According to r²SCAN+D3(BJ), orthorhombic copper germanate (Pmma) (remark: not the ground state) has a distance from copper to the furthest atom in its first coordination sphere of 1.933 Å.
At the AM05 level, AgScSe2 (I-42d) shows an E_f of -0.92 eV/atom.
According to DFT-r2SCAN, AlBa2 (I4/mmm) has a lowest Γ-point phonon frequency excluding acoustic modes (imaginary reported as negative) of 61.15 cm⁻¹.
According to GFN1-xTB (tight binding), ordered Sn0.5Ge0.5 (P-3m1) (under an applied pressure of 1 GPa) has a volume of 28.0 Å3/atom.
According to DFT-r2SCAN, AgAl2NiRu (I4mm) (+1.5% equibiaxial strain in (001)) (remark: doubtful: the average over energy may be far from the value at the Fermi level itself, and can even change the other way) has a mean density of states in a window of roughly ±0.2 eV centred on EF of 0.384 states/eV per atom.
At the HSE12 level, CoMn (Pmma) (under an applied pressure of 8 GPa) shows a volume of 9.5 Å3/atom.
At the DFT-HSE06 level, ordered Cd0.5Hg0.5S (C2) (-1.2% equibiaxial strain in (010)) shows a calculated bandgap of 1.66 eV.
At the PBEsol+D3 level, F6NO2P (Cmmm) (under an applied pressure of 2 GPa) (remark: doubtful: it relaxed to a cell whose proportions differ from the given one's by over 8%) shows a volume of 10.3 Å3/atom.
According to DFT-PBEsol, SrCaZnAs2 (Cmc21) (-0.8% biaxial strain in the (100) plane) has a calculated minimum direct band gap of 0.765 eV.
At the DFT-r2SCAN level, rock-salt zirconium mononitride (-2.4% equibiaxial strain in (111)) shows a mean density of states in a window of roughly ±0.2 eV centred on EF of 0.309 states/eV per atom, an average band velocity magnitude at EF of 10.34 10⁵ m/s and a direction-averaged in-plane stress σip (positive for tension) of -11.47 GPa.
According to SevenNet-0 (machine-learned potential), Ba2AlTaO6 (barium aluminum tantalate) (Fm-3m) (under an applied pressure of 8 GPa) has a volume of 12.5 Å3/atom.
According to PET-OMat-S (machine-learned potential), Mg2N3P (Cmc21) (+1% equibiaxial strain in (100)) has an average κL at 300 K of 22.05 W/m·K and a direction-averaged lattice contribution to the thermal conductivity at 300 K with every element isotopically pure of 22.59 W/m·K.
According to DFT (LDA), RbFeF6 (R-3m) (on the lattice of RbRuF6) has a largest single-site spin moment (m_max) of 2.304 μ_B.
At the DD-RSH-CAM level, CsMgNaO2 (C2/c) shows a calculated bandgap of 6.50 eV.
According to DFT-r2SCAN, GaPtScTi (P4mm) has a ρλ perpendicular to the c-axis of 16.63 10⁻¹⁶ Ω m² and a ρλ product along [001] of 12.71 10⁻¹⁶ Ω m².
According to r²SCAN-L, CdSe2TeZn2 (Cmc21) has a reciprocal of the direction-averaged inverse hole effective mass of 0.284 m_e.
At the DFT-PBEsol level, CdMg3SeTe3 (P3m1) shows a reciprocal of the direction-averaged inverse hole effective mass of 0.342 m_e, a GH of 12.28 GPa, a Young's modulus E in the Hill approximation of 33.36 GPa, an elastic stiffness coefficient c11 of 57.19 GPa and an elastic stiffness coefficient c12 of 32.96 GPa.
At the DFT-HSE06 level, BeO4Zn3 (I-42m) (under an applied pressure of 2.5 GPa) shows a ΔV/V0 of -1.486 %.
At the HISS level, AsAuSr (P-6m2) shows a mean density of states in a window of roughly ±0.2 eV centred on EF of 0.022 states/eV per atom.
At the DFT-HSE06 level, CoIrPt8 (P4/m) (remark: doubtful) shows a volume of 14.9 Å3/atom.
According to PET-OMAD-S (machine-learned potential), Ti2WCu (P4/mmm) has an elastic stiffness coefficient c44 of 47.76 GPa, a ν_VRH of 0.364, an aggregate compressional wave velocity VP of 4.657 km/s, a polycrystalline transverse sound velocity of 2.156 km/s and a Debye temperature from elastic constants of 294.4 K.
According to SCAN, chalcopyrite silver gallium diselenide has an E_f of -0.48 eV/atom. As measured, it has a formation enthalpy of -239.4 kJ/mol (298 K, EMF).
At the DFT-PBEsol level, V10CuAg (C2/m) shows a mean density of states in a window of roughly ±0.4 eV centred on EF of 1.095 states/eV per atom, a GH of 66.99 GPa, a Young's modulus E in the Hill approximation of 179.6 GPa, a highest Γ-point phonon frequency of the simulation cell of 300.5 cm⁻¹, a ν_VRH of 0.341 and an aggregate compressional wave velocity VP of 6.218 km/s.
At the mBEEF level, CaTiO3 (calcium titanium oxide) (Imma) shows a volume of 11.3 Å3/atom. In experiments on CaTiO3 (Pnma), the volume is 11.18 Å³/atom (diffraction).
At the PET-MAD-S 1.6 (machine-learned potential) level, orthorhombic Ag3Sn (+1.5% uniaxial deformation along [010], cell otherwise fixed) shows a lowest Γ-point phonon frequency excluding acoustic modes (imaginary reported as negative) of 55.01 cm⁻¹.
At the DFT-r2SCAN level, Ag2Cu2In (Cm) shows an E_f of 0.05 eV/atom.
According to DFT-PBEsol, Al4As3Bi (P-43m) (lattice parameters set to Ga4As3Bi values) (remark: without LO-TO splitting) has a highest optical phonon frequency at Γ of 375 cm⁻¹.
At the AM05 level, GeMgO6Sc2 (R-3) (remark: doubtful) shows an electron band mass of 1.14 m_e.
According to DFT (LDA), AgO2Sr (C2/m) (+2.4% uniaxial deformation along [001], cell otherwise fixed) has a strain energy per atom of 3.118 meV atom⁻¹ and a uniaxial stress σ (positive in tension) of 3.066 GPa.
According to DFT-r2SCAN, AlFeGaRh3 (I4/mmm) has a density ρ of 9.559 g/cm³, an average nearest-neighbor distance of 2.580 Å, a length of lattice vector a of 4.226 Å, a c-axis lattice parameter of 17.95 Å, a mean bond length at the Al site for 8-fold coordination of 2.584 Å and a mean bond length at the Ga site for 8-fold coordination of 2.584 Å.
According to PET-OMat-S (machine-learned potential), SrGaAlTe4 (P4/nbm) has an elastic stiffness coefficient c44 of 13.89 GPa, a ν_VRH of 0.251, an aggregate compressional wave velocity VP of 2.844 km/s, a polycrystalline transverse sound velocity of 1.641 km/s and a Debye temperature from elastic constants of 167.1 K.
At the DFT-r2SCAN level, UCdNAs (R-3m) (remark: doubtful) shows a volume of 19.5 Å3/atom.